According to SevenNet-l3i5 (machine-learned potential), HfOs4Pt (F-43m) has a mean atomic volume of 16 Å^3/atom.

At the MACE-MPA-0 (machine-learned potential) level, TiRh5 (Cmmm) shows a mean atomic volume of 14 Å^3/atom.

According to DFT-HSE06, YTiIr2Al (I-4m2) has a mean atomic volume of 18 Å^3/atom.

According to DFT-r2SCAN, CaGaN (P4/nmm) has a mean atomic volume of 16 Å^3/atom. When it is measured, the volume is 16.05 Å³/atom (diffraction).

According to DFT-r2SCAN, GeSi5 (Imm2) (-0.75% uniaxial strain along [010]) has a mean atomic volume of 20 Å^3/atom.

At the r2SCAN+D4 level, ordered AlP0.6Sb0.4 (R3m) shows a mean atomic volume of 24 Å^3/atom.

At the r2SCAN+rVV10 level, ordered BaSe0.8Te0.2 (I4/m) shows a mean atomic volume of 37 Å^3/atom.

According to r2SCAN+SOC, MgNi2In (P4/mmm) has a mean atomic volume of 14 Å^3/atom.

According to DFT-r2SCAN, CaTlInCl4 (Cm) has a mean atomic volume of 31 Å^3/atom.

According to mBEEF, rock-salt YS (Fm-3m) has a mean atomic volume of 21 Å^3/atom. Measurements on it find a volume of 20.65 Å³/atom (diffraction).

At the DFT-PBEsol level, GaAl2N2P (Cm) (-1.2% biaxial strain in the (100) plane) shows a mean atomic volume of 13 Å^3/atom.

At the PET-OMAD-S (machine-learned potential) level, chalcopyrite BeSiAs2 (I-42d) shows a mean atomic volume of 19 Å^3/atom.

At the r2SCAN+rVV10 level, Mg3VRh4 (P4/mmm) shows a mean atomic volume of 14 Å^3/atom.

According to DFT-HSE06, Hf3NbCN3 (Pmmm) has a mean atomic volume of 12 Å^3/atom.

At the HSE12s level, BaSrF2 (R-3m) (+1.5% biaxial strain in the (0001) plane) shows a mean atomic volume of 29 Å^3/atom.

At the DFT-r2SCAN level, Ti2CN (P3m1) shows a mean atomic volume of 10 Å^3/atom.

At the DFT-r2SCAN level, ZrAuGe2 (P4/nmm) shows a mean atomic volume of 18 Å^3/atom.

According to MS2, SrMg2H6 (P4/mmm) (at 16 GPa) has a mean atomic volume of 10 Å^3/atom.

At the SevenNet-0 (machine-learned potential) level, LuCoSi (P4/nmm) shows a mean atomic volume of 17 Å^3/atom.

At the SevenNet-l3i5+D3(BJ) (machine-learned potential) level, ordered Li0.5Na0.5Cl (I-42d) shows a mean atomic volume of 24 Å^3/atom.

According to DFT-PBEsol, MgCd3S2Te2 (Cm) has a mean atomic volume of 29 Å^3/atom.

At the r2SCAN0 level, Cd3Mg3S5Te (P3m1) shows a mean atomic volume of 25 Å^3/atom.

At the r2SCAN+D3(BJ) level, ZrTe2Se (P21/m) shows a mean atomic volume of 27 Å^3/atom.

According to rev-vdW-DF2, NbSe2 (C2/m) has a mean atomic volume of 22 Å^3/atom. Measurements on NbSe2 (P-6m2) find a volume of 21.56 Å³/atom (diffraction).

At the optPBE-vdW level, Hf2TaAu (P4/mmm) shows a mean atomic volume of 20 Å^3/atom.

According to DFT (LDA), NiAs-type MgSe has a mean atomic volume of 20 Å^3/atom.

According to BEEF-vdW, NiIn6 (P4/mmm) has a mean atomic volume of 25 Å^3/atom.

At the MACE-MPA-0 (machine-learned potential) level, In5GaP5As (P3m1) shows a mean atomic volume of 26 Å^3/atom.

According to DFT-HSE06, CuAl3 (C2/m) has a mean atomic volume of 15 Å^3/atom.

According to DFT-HSE06, Li2Ga2Se3Te (C2) has a mean atomic volume of 25 Å^3/atom.

According to PET-OMat-S (machine-learned potential), rock-salt HfC has a mean atomic volume of 13 Å^3/atom.

According to DFT-r2SCAN, Li2GaBS4 (I-4) has a mean atomic volume of 17 Å^3/atom.